Calculated properties

compound; space group; system; observed; method; remark; result
ordered In0.25Ga0.75Sb0.25As0.75; Pm, no. 6; -; -; HISS; -; computed electronic band gap 1.0 eV
intermetallic CuInSn; P4/nmm, no. 129; -; -; GGA-PBEsol; -; E_f 0.0 eV atom⁻¹
barium silver antimonide Ba2AgSb; R3m, no. 160; -; -; DFT-LDA; -; E_f -0.6 eV atom⁻¹
intermetallic Nb5Ni; Cmmm, no. 65; -; -; r2SCAN meta-GGA; -; density of states N(E) averaged over approximately EF ± 0.2 eV 0.943 states/eV per atom
BaTiP2O8; P-3m1, no. 164; -; -; HSE06 hybrid DFT; -; "ρ 3.673 g cm⁻³; average nearest-neighbor distance 1.674 Å; lattice constant a 5.135 Å; lattice parameter c 7.427 Å; mean distance between the titanium site and the 6 closest atoms 1.921 Å"
HgBe3S3Se; R3m, no. 160; -; -; B3LYP; -; "computed Eg^dir 2.521 eV; GH 43.01 GPa; VRH Young's modulus 107.7 GPa; C11 121.0 GPa; C12 39.46 GPa; C13 39.05 GPa"
intermetallic NbAu2; P6/mmm, no. 191; under 4 GPa; -; optB86b-vdW; -; lowest zone-centre optic mode frequency (negative when imaginary) 55.10 1/cm
scandium nickel germanide ScNi2Ge2; I4/mmm, no. 139; in the ScNi2Si2 lattice; -; SevenNet-0 (machine-learned potential); -; lowest zone-centre optic mode frequency (negative when imaginary) 78.92 1/cm
ordered Cd0.25Zn0.75Te; P-4m2, no. 115; +1.6% isotropic strain within the (001) plane; -; r2SCAN+D3(BJ); -; "average electronic part of the relative permittivity 7.836; static refractive index n(0) averaged over directions 2.799"
intermetallic Sc3RuPt2; P4/mmm, no. 123; -; -; PET-OMat-S (machine-learned potential); -; "C44 56.05 GPa; VRH Poisson's ratio 0.321; polycrystalline longitudinal elastic wave velocity vl 4.614 km s⁻¹; transverse elastic wave velocity in the polycrystal 2.371 km s⁻¹; ΘD (elastic) 304.8 K"
SrSnF6; Fm-3m; -; -; HSE12; -; computed Eg^dir 8.701 eV
silver germanide AgGe; Cmcm, no. 63; -; -; HSE06 hybrid DFT; -; computed electronic band gap 0.0 eV
CdGa2O4; P-42m; -1.2% biaxial strain in the (001) plane; -; r2SCAN meta-GGA; doubtful: two programs disagree under PBEsol; double refraction (ne − no) 0.001
platinum(II) sulfide; P42/m, no. 84; +0.75% isotropic strain within the (001) plane; unstrained PtS (P42/mmc): density 10.04 g/cm³ (300 K); HSE06 hybrid DFT; -; "lattice constant a 6.479 Å; lattice parameter c 6.557 Å; ρ 10.96 g cm⁻³; average nearest-neighbor distance 2.323 Å; distance from sulfur to the closest atom in its first coordination shell 2.310 Å; longest S bond length in the first coordination shell 2.353 Å"
Pd4S; P-421c; -; formation enthalpy -68 kJ/mol (298 K, thermochemical tables); PET-MAD-S 1.6 (machine-learned potential); -; E_f -0.2 eV atom⁻¹
bismuth arsenate; I41/a, no. 88; -1.5% isotropic strain within the (110) plane; -; GGA-PBEsol; -; "energy difference ΔE with respect to the unstrained lattice 3.567 meV per atom; avg. in-plane stress (+ = tension) -3.046 GPa"
Si13C; I-4m2, no. 119; -; -; PET-OMat-S (machine-learned potential); -; "C44 77.50 GPa; VRH Poisson's ratio 0.225; empirically predicted hardness HV 9.622 GPa; polycrystalline longitudinal elastic wave velocity vl 8.679 km s⁻¹; transverse elastic wave velocity in the polycrystal 5.170 km s⁻¹; ΘD (elastic) 641.2 K"
CuAu-ordered Ga0.5Al0.5N; -; under 8 GPa; -; DFT-LDA; doubtful; conduction-band effective mass 0.38 m_e
ordered Cd0.5Hg0.5Se0.5Te0.5; P-6m2, no. 187; -; -; HSE06 hybrid DFT; -; computed electronic band gap 0.8 eV
CsCl-type PdAl; -; +1.12% [110]/[001] shear strain; -; r2SCAN meta-GGA; -; "average nearest-neighbor distance 2.629 Å; distance from palladium to the closest atom in its first coordination shell 2.629 Å; longest Pd bond length in the first coordination shell 2.657 Å"
GeSi8C; R3m; +1.5% biaxial strain in the (10-10) plane; -; GGA-PBEsol; -; "density of states N(E) averaged over approximately EF ± 0.2 eV 0.088 states/eV per atom; energy difference ΔE with respect to the unstrained lattice 5.184 meV per atom; avg. in-plane stress (+ = tension) 2.987 GPa"
AcCuTeO6; P312, no. 149; -; -; r2SCAN meta-GGA; -; largest single-site spin moment (m_max) 1.030 Bohr magnetons
LiY2AuO2Te2; P-4m2; +2.4% uniaxial strain along [100]; -; PET-OMat-S (machine-learned potential); without LO-TO splitting; top zone-centre optical mode 456 1/cm
titanium tin platinum sulfide TiSnPtS6; R3, no. 146; under 8 GPa; -; rVV10; -; lowest zone-centre optic mode frequency (negative when imaginary) -71.04 1/cm